DFT results

* AlSb, (110) thin film, approximately 9 Å thick, with P on the outermost Sb sites: RPBE E_vac − E_CBM 4.1 eV
* Li2GaAlO4 [C2/m], (010) surface, 7.2 Å film: GGA-PBE E_vac − E_CBM 3.3 eV
* cubic SnS₂(001) surface [Fd3̄m], 10.6-Å-thick slab: HSE06@PBE E_vac − E_CBM 4.9 eV [experimental value: SnS2 (2H polytype, hexagonal layered, P-3m1): electron affinity 4.16 eV (single crystal, (001) face, 300 K, IPES and XPS secondary electron cut-off)]
* MgSnAs2 [R3m], (11-20) surface, 4.3 Å film: GGA-PBE E_vac − E_CBM 4.1 eV
* As4P3Br3, neutral P vacancy (site 2 of 3) in a sheet, 30-atom cell: LDA (remark: doubtful) E_vac − E_CBM 5.1 eV
* orthorhombic HInO₂(100) surface [Pmn2₁], 13.3-Å-thick slab: HSE06@PBE E_vac − E_CBM 4.7 eV
* Al6P3Sb2As [C2], (100) surface, 18.4 Å film: HSE06@PBE E_vac − E_CBM 4.2 eV
* trigonal ordered Cd₀.₅Zn₀.₅S₀.₅Se₀.₅(112̄0) surface [P3m1], 6.0-Å-thick slab: GGA-PBEsol E_vac − E_CBM 3.9 eV
* trigonal ordered Cd₀.₅Zn₀.₅Se₀.₅Te₀.₅(112̄0) surface [P3m1], 6.5-Å-thick slab: GGA-PBE E_vac − E_CBM 3.9 eV
* Ga2NP [P3m1], (11-20) surface, 5.3 Å film: GGA-PBEsol E_vac − E_CBM 4.4 eV
* GaSb(110) surface, 17.1-Å-thick slab: GGA-PBEsol E_vac − E_CBM 4.0 eV [experimental value: electron affinity 4.06 eV (single crystal, (110) face, photoelectric threshold minus gap)]
* orthorhombic In₂GaPAs₂(100) surface [Imm2], 6.3-Å-thick slab: PW91 E_vac − E_CBM 4.5 eV
* SnGeSi4 [Imm2], (010) surface, 6.0 Å film, hydrogen-capped: GGA-PBEsol E_vac − E_CBM 3.6 eV
* rock salt KF(001) surface, 5.4-Å-thick slab: TPSS E_vac − E_CBM 0.7 eV
* monoclinic SnGe₂(001) surface [C2/m], 5.4 Å thick hydrogen-passivated film: LDA E_vac − E_CBM 3.5 eV
* rhombohedral ordered Sn₀.₅Ge₀.₅(112̄0) surface [R3̄m], 6.4 Å thick hydrogen-passivated film: LDA E_vac − E_CBM 4.0 eV
* orthorhombic CaCl2 [Pnnm], (010) surface, 13.0 Å film: r2SCAN+D3(BJ) E_vac − E_CBM 2.2 eV
* antifluorite Li2Se [Fm-3m], (110) surface, 12.8 Å film: MS2 E_vac − E_CBM 1.8 eV
* orthorhombic BaSbBr(010) surface [Fdd2], 12.8-Å-thick slab: LDA E_vac − E_CBM 3.6 eV
* H₂Al₂SO₃, point defect V_Al⁰ (4-fold site) in a sheet, supercell size: 32 atoms: GGA-PBEsol E_vac − E_CBM 5.6 eV
* SrCaZn4P4 [C2/m], (010) surface, 8.0 Å film: GGA-PBEsol E_vac − E_CBM 2.8 eV
* MgZnSSe [R3m], (11-20) surface, 6.0 Å film: r²SCAN E_vac − E_CBM 3.2 eV
* ZrSn₂S₆, ultrathin sheet: LAK E_vac − E_CBM 5.5 eV
* trigonal ordered In₀.₅Ga₀.₅P(112̄0) surface [P3m1], 6.0-Å-thick slab: LDA E_vac − E_CBM 4.6 eV